[PBE] B2 CuPd in Pm3̄m, no. 221: a-axis lattice constant = 3.015 Å, crystallographic density Dx = 10.30 g/cm^3, mean nearest-neighbor separation = 2.611 Å [measured: a = 2.988 Å (CsCl type)]
[r2SCAN] Al₆WNb in P4/mmm, no. 123, at a pressure of 12 GPa: a-axis lattice constant = 3.730 Å, unit-cell edge length c = 8.201 Å, crystallographic density Dx = 6.384 g/cm^3, mean nearest-neighbor separation = 2.637 Å, shortest Al–neighbor distance in the first coordination shell = 2.637 Å, longest Al–X distance (X = first-shell neighbor) = 2.793 Å
[PBE+U] CrRuBa₄O₈ in P4/mmm, no. 123: a-axis lattice constant = 4.013 Å, unit-cell edge length c = 13.46 Å
[r2SCAN] forsterite (dimagnesium silicate) in Pnma, no. 62: a-axis lattice constant = 10.16 Å, b-axis length = 5.962 Å, unit-cell edge length c = 4.748 Å, crystallographic density Dx = 3.249 g/cm^3, mean nearest-neighbor separation = 1.754 Å, shortest Mg–neighbor distance in the first coordination shell = 2.042 Å [measured: a = 10.208, b = 5.985, c = 4.753 Å (295 K, diffraction, on the paper's own axes), density 3.222 g/cm³ (forsterite, 298 K, specific gravity)]
[PBE] Sn₃Ge in P4̄m2, no. 115, ε_biax = -1.6% in the (001) plane: a-axis lattice constant = 4.478 Å, unit-cell edge length c = 6.543 Å, crystallographic density Dx = 5.427 g/cm^3, mean nearest-neighbor separation = 2.743 Å, shortest Sn–neighbor distance in the first coordination shell = 2.712 Å, longest Sn–X distance (X = first-shell neighbor) = 2.836 Å
[PBE] Ga₁₂Mn₂V₃Tm₂ in R3̄m, no. 166: a-axis lattice constant = 9.012 Å, unit-cell edge length c = 13.55 Å
[PBEsol] SnNa₂CAsO₇ in P2₁/m, no. 11: a-axis lattice constant = 5.342 Å, b-axis length = 7.025 Å, unit-cell edge length c = 9.277 Å, crystallographic density Dx = 3.469 g/cm^3, mean nearest-neighbor separation = 1.708 Å, lattice angle β of the conventional cell = 90.64 °
[PBE+U] BaGdFe4O7 in P21: a-axis lattice constant = 6.391 Å, b-axis length = 10.57 Å, unit-cell edge length c = 6.548 Å, lattice angle β of the conventional cell = 119.0 °
[PBEsol] InScO3 in C2/m, at 2.5 GPa: a-axis lattice constant = 11.88 Å, b-axis length = 3.198 Å, unit-cell edge length c = 6.785 Å, crystallographic density Dx = 5.564 g/cm^3, mean nearest-neighbor separation = 2.041 Å, shortest O–neighbor distance in the first coordination shell = 1.977 Å
[PBE] AgLiB₂ in P6̄m2, no. 187, at a pressure of 6 GPa: a-axis lattice constant = 4.043 Å, unit-cell edge length c = 3.129 Å, crystallographic density Dx = 5.114 g/cm^3, mean nearest-neighbor separation = 1.950 Å
[PBEsol] Mo₅Sr₅Si₆ in Cm, no. 8: a-axis lattice constant = 10.71 Å, b-axis length = 12.82 Å, unit-cell edge length c = 7.481 Å, crystallographic density Dx = 4.867 g/cm^3, mean nearest-neighbor separation = 2.605 Å, lattice angle β of the conventional cell = 133.8 °
[PBEsol] ZnHgCdSe₃ in Imm2, no. 44: a-axis lattice constant = 4.188 Å, b-axis length = 4.194 Å, unit-cell edge length c = 17.99 Å, crystallographic density Dx = 6.468 g/cm^3, mean nearest-neighbor separation = 2.547 Å, shortest Cd–neighbor distance in the first coordination shell = 2.616 Å
[PBE] In₅Sb₃As₂ in I4̄m2, no. 119, ε_biax = -2.25% in the (001) plane: a-axis lattice constant = 4.481 Å, unit-cell edge length c = 32.83 Å, crystallographic density Dx = 5.487 g/cm^3, mean nearest-neighbor separation = 2.754 Å, shortest Sb–neighbor distance in the first coordination shell = 2.828 Å, longest Sb–X distance (X = first-shell neighbor) = 2.830 Å
[PBE] InAu in P3m1, no. 156: a-axis lattice constant = 3.601 Å, unit-cell edge length c = 24.77 Å, crystallographic density Dx = 11.17 g/cm^3, mean nearest-neighbor separation = 2.888 Å, shortest Au–neighbor distance in the first coordination shell = 2.800 Å, longest Au–X distance (X = first-shell neighbor) = 2.893 Å
[PBE] copper indium ditelluride, sheet: a-axis lattice constant = 4.325 Å, mean nearest-neighbor separation = 2.811 Å, thickness t measured between outermost atomic centres = 3.592 Å
[PBE+U] olivine lithium iron(II) arsenate in Pnma, no. 62: a-axis lattice constant = 10.75 Å, b-axis length = 6.156 Å, unit-cell edge length c = 4.948 Å
[PBEsol] C14 SrMg2 in P63/mmc (remark: doubtful: the k-mesh, or the interpolation on it, may be too coarse): a-axis lattice constant = 6.443 Å, unit-cell edge length c = 10.16 Å [measured: a = 6.43, c = 10.47 Å (C14 (MgZn2 type))]
[PBEsol] ZnCdMg₂O₄ in Pm, no. 6: a-axis lattice constant = 5.327 Å, b-axis length = 3.325 Å, unit-cell edge length c = 5.817 Å, crystallographic density Dx = 4.681 g/cm^3, mean nearest-neighbor separation = 1.991 Å, lattice angle β of the conventional cell = 90.41 °
[PBE] ZrTi3O8 in Cm, +2.4% biaxial strain in the (100) plane: a-axis lattice constant = 12.32 Å, b-axis length = 3.915 Å, unit-cell edge length c = 6.905 Å, crystallographic density Dx = 3.801 g/cm^3, mean nearest-neighbor separation = 1.894 Å, shortest O–neighbor distance in the first coordination shell = 1.784 Å
[PBE] C in Fd-3m, +0.75% biaxial strain in the (111) plane: a-axis lattice constant = 3.590 Å, crystallographic density Dx = 3.447 g/cm^3, mean nearest-neighbor separation = 1.547 Å, shortest C–neighbor distance in the first coordination shell = 1.547 Å, longest C–X distance (X = first-shell neighbor) = 1.557 Å, out-of-plane strain normal to (111) = -0.075 % [measured: unstrained C (diamond, Fd-3m): a = 3.56 Å (298 K), density 3.51 g/cm³ (298 K, type I)]
[PBE] Co₂HoGe in Pnma, no. 62: a-axis lattice constant = 7.121 Å, b-axis length = 6.441 Å, unit-cell edge length c = 5.447 Å
[PBEsol] TlAgLu₂ in Fm3̄m, no. 225, at a pressure of 1.5 GPa: a-axis lattice constant = 7.130 Å, crystallographic density Dx = 12.13 g/cm^3, mean nearest-neighbor separation = 3.088 Å, shortest Tl–neighbor distance in the first coordination shell = 3.088 Å, longest Tl–X distance (X = first-shell neighbor) = 3.088 Å, volumetric strain = -1.819 %
[r2SCAN] ThSi in Pnma: a-axis lattice constant = 7.959 Å, b-axis length = 4.143 Å, unit-cell edge length c = 5.920 Å, crystallographic density Dx = 8.851 g/cm^3, mean nearest-neighbor separation = 2.840 Å, shortest distance between thorium and a neighbouring atom = 3.057 Å [measured: a = 7.88, b = 4.15, c = 5.89 Å (diffraction, on the paper's own axes), density 8.962 g/cm³ (X-ray)]
[PBE+D3(BJ)] ZnSn3O4 in I4mm, +2% uniaxial strain along [001]: a-axis lattice constant = 5.436 Å, unit-cell edge length c = 9.397 Å, crystallographic density Dx = 5.806 g/cm^3, mean nearest-neighbor separation = 2.101 Å, shortest Zn–neighbor distance in the first coordination shell = 2.020 Å, longest Zn–X distance (X = first-shell neighbor) = 2.020 Å